Calculated properties

According to r2SCAN+U, LiFeO2 (P43212) has an E_f of -1.92 eV/atom. In experiments on LiFeO2 (cubic, Fm-3m), the formation enthalpy is -769 kJ/mol (298 K).
According to rev-vdW-DF2, 1T-TiTe2 (P-3m1) has an average volume per atom of 26.5 A^3/atom. Experiment gives it a volume of 26.76 Å³/atom (diffraction).
At the DFT-LDA level, Lu3FeOs5 (R-3m) shows an average volume per atom of 16.2 A^3/atom.
At the HSE06 hybrid DFT level, AuTeI (P21/c) shows a calculated smallest direct gap of 1.21 eV. In the lab, AuTeI (P21/c) shows an optical gap of 0.9 eV (approximate value, spectral reflectance).
At the HSE06 hybrid DFT level, CsBaYF6 (R3) shows a calculated smallest direct gap of 8.15 eV, a crystallographic density Dx of 3.07 g/cm³ and an energy relative to competing phases of 80 meV atom⁻¹.
At the DFT (PBE) level, half-Heusler TiPdSn (F-43m) shows a calculated electronic band gap of 0.47 eV.
At the r2SCAN meta-GGA level, Cs2Co2O5 (Cccm) shows a calculated electronic band gap of 1.24 eV.
According to DFT (PBE), TlTeS2 (C2/m) has a total magnetic moment per atom of 0.00 μB/atom.
According to DFT (PBE), ScTiSi (P-62m) has a total magnetic moment per atom of 0.00 μB/atom.
According to HSE06 hybrid DFT, MgAl2S4 (I-4) has an average volume per atom of 22.4 A^3/atom. As measured, MgAl2S4 (Pnma) has a volume of 19.10 Å³/atom (diffraction).
At the r2SCAN meta-GGA level, Ca3La2Ge3 (Cmcm) shows an average volume per atom of 29.1 A^3/atom.
According to r2SCAN+U, CrTiSiO5 (C2) has a calculated smallest direct gap of 1.25 eV.
At the DFT (PBE) level, SrNiBN (P4/nmm) shows a crystallographic density Dx of 5.31 g/cm³, an energy relative to competing phases of 14 meV atom⁻¹, a cohesion energy of 5.21 eV/atom and a total density of states (TDOS) at EF of 0.10 per eV per atom.
According to r2SCAN+U, LiMgFeF6 (P42nm) has a crystallographic density Dx of 3.44 g/cm³ and an energy relative to competing phases of -11 meV atom⁻¹.
At the r2SCAN meta-GGA level, Ti4C2N (P2/c) shows a crystallographic density Dx of 4.81 g/cm³, an energy relative to competing phases of -10 meV atom⁻¹, a cohesion energy of 6.79 eV/atom and a total density of states (TDOS) at EF of 0.40 per eV per atom.
According to r2SCAN meta-GGA, EuHgPb (P63mc) has an E_f of -0.58 eV/atom.